First-principles data

Task: estimate the r2SCAN+D3(BJ) result for C<sub>10</sub>H<sub>6</sub>N<sub>2</sub>O<sub>4</sub> (space group P-1).
Answer: lowest optical phonon at the zone centre (negative if imaginary) 43.24 cm⁻¹

Task: estimate the r2SCAN meta-GGA result for ZrNb<sub>2</sub>Ti<sub>3</sub>Ge<sub>2</sub>Si (space group Amm2).
Answer: volume 17 Å³ per atom

Task: estimate the MS-B86bl result for MgAu<sub>2</sub>CoC (space group P4/mmm).
Answer: formation energy 0.3 eV per atom

Q: What does r2SCAN meta-GGA give for Mo<sub>2</sub>InGaO<sub>8</sub> (space group Imm2) (shear strain of +1.5% between the [001] and [010] directions)?
A: The density of states within about 0.4 eV of the Fermi level is 0.237 states/eV per atom, the spin polarisation near the Fermi level is 79.93 %, the largest spin moment on one atom is 1.233 μB, the energy relative to the unstrained cell is 0.862 meV/atom and the shear stress is 1.613 GPa.

Q: What does DFT (PBEsol) give for Y3ZnGa2 (space group I4/mmm) (I4/mmm order with 56% unlike pairs)?
A: The density of states within about 0.4 eV of the Fermi level is 0.593 states/eV per atom and the energy relative to the P4/mmm order is -4.972 meV/atom.

Task: estimate the r2SCAN meta-GGA result for Ga<sub>4</sub>TiO<sub>8</sub> (space group C2/m) (at 6 GPa).
Answer: lattice constant a 11.99 Å, lattice constant b 3.015 Å, lattice constant c 9.468 Å, density 5.359 g/cm³, mean distance to the nearest neighbour 1.861 Å and shortest distance from O to its first shell of neighbours 1.815 Å

Task: estimate the DFT (PBEsol) result for zinc-blende SiGe (under uniaxial strain of +2% in the [001] direction, other dimensions fixed).
Answer: hole mass (harmonic mean over directions) 0.140 m_e, energy relative to the unstrained cell 3.481 meV/atom and uniaxial stress, positive in tension 2.708 GPa

Q: What does r2SCAN meta-GGA give for WO3 (space group Pm-3m)?
A: The volume is 14 Å³ per atom.
As measured, WO3 (P21/c) has a volume of 13.24 Å³/atom (diffraction).

Q: What does TM give for HfFePb2O6 (space group Fm-3m)?
A: The magnetic moment is 0.2 μB per atom.

Q: What does r2SCAN meta-GGA give for Hg<sub>2</sub>Cd<sub>3</sub>S<sub>4</sub>Se (space group I-4m2)?
A: The electron effective mass is 0.08 electron masses.

Task: estimate the r2SCAN+rVV10 result for SnGeSe<sub>2</sub> (space group Pm) (+1.5% strain applied along the [010] axis).
Answer: lattice constant a 8.979 Å, lattice constant b 4.029 Å, lattice constant c 11.32 Å, density 5.667 g/cm³, mean distance to the nearest neighbour 2.630 Å and shortest distance from Se to its first shell of neighbours 2.536 Å

Q: What does HSE06 hybrid DFT give for NiVO4 (space group P2/c) (-1.5% uniaxial strain along [010])?
A: The largest spin moment on one atom is 0.923 μB.

Q: What does PET-MAD-S 1.6 (machine-learned potential) give for TiNbRh<sub>6</sub>Tl<sub>4</sub> (space group Cmmm) (remark: without LO-TO splitting)?
A: The highest zone-center phonon is 301 cm⁻¹.

Task: estimate the DFT (PBEsol) result for RhZn<sub>7</sub> (space group Fm-3m).
Answer: shear modulus (Hill average) 43.41 GPa, Young's modulus (Hill average) 116.7 GPa, elastic constant C11 154.0 GPa, elastic constant C12 110.0 GPa, elastic constant C44 68.22 GPa and Poisson's ratio (Hill average) 0.344

Q: What does r2SCAN meta-GGA give for Ti<sub>3</sub>Ru<sub>4</sub> (space group I4/mmm) (using the Ti<sub>3</sub>Cu<sub>4</sub> cell parameters)?
A: The mean distance to the nearest neighbour is 2.547 Å and the mean distance from the Ru site to its first shell of neighbours is 2.739 Å.

Task: estimate the SevenNet-0 (machine-learned potential) result for FeCo<sub>2</sub>Ni (space group I-4m2) (+1.6% equibiaxial strain in (001)).
Answer: volume 11 Å³ per atom

Q: What does PET-OMat-S (machine-learned potential) give for Hg<sub>7</sub>In (space group Fm-3m)?
A: The volume is 29 Å³ per atom.

Task: estimate the HSE06 hybrid DFT result for CrWB<sub>8</sub> (space group Pmn2<sub>1</sub>) (at 12 GPa).
Answer: density of states within about 0.4 eV of the Fermi level 0.069 states/eV per atom

Q: What does DFT (PBEsol) give for Ti2PtNiGe2 (space group R3m) (remark: doubtful: two programs disagree under PBEsol)?
A: The electron effective mass is 2.38 electron masses.

Task: estimate the HSE06+D3(BJ) result for C<sub>8</sub>H<sub>7</sub>BrO<sub>2</sub> (space group P-1) (at 6 GPa) (remark: doubtful).
Answer: hole mass (harmonic mean over directions) 1.787 m_e

Q: What does r2SCAN+D3(BJ) give for Ga<sub>5</sub>Al<sub>3</sub>Te<sub>3</sub>Se<sub>5</sub> (space group P3m1) (shear strain of +2.4% between the [11-20] and [1-100] directions)?
A: The calculated smallest direct gap is 0.793 eV.

Task: estimate the HSE06+D3(BJ) result for C4H8Cl2N8Zn (space group P21/c) (at 6 GPa).
Answer: calculated band gap 5.7 eV

Task: estimate the rigid-ion Morse (force field) result for BaMg<sub>3</sub>O<sub>4</sub> (space group Cmmm).
Answer: lowest optical phonon at the zone centre (negative if imaginary) -158.4 cm⁻¹

Task: estimate the DFT (PBEsol) result for KAuCdS<sub>2</sub> (space group P2/c) (-0.5% strain applied along the [100] axis).
Answer: volume 25 Å³ per atom